SnTe in F-43m; hybrid DFT (HSE06); calculated smallest direct gap 1.135 eV [measured: SnTe (rock salt, Fm-3m): band gap 0.18 eV]
Fe<sub>5</sub>Al<sub>3</sub> in Cmmm, +1.5% uniaxial strain along [001]; WC; magnetic moment 0.41 μB/atom
Cd<sub>3</sub>MgS<sub>3</sub>Se in Amm2; DFT (LDA); hole mass (harmonic mean over directions) 0.310 m_e
cubic PTO in Pm-3m; MN15-L; onset of strong absorption (10 per μm) 3.473 eV; reflectance at 589 nm 22.20 %; refractive index at 589 nm 2.782; extinction coefficient at 589 nm 0.000; refractive index at 193 nm 2.221; extinction coefficient at 193 nm 1.680 [measured: PbTiO3 (tetragonal, P4mm): refractive index 2.75 (at 589 nm)]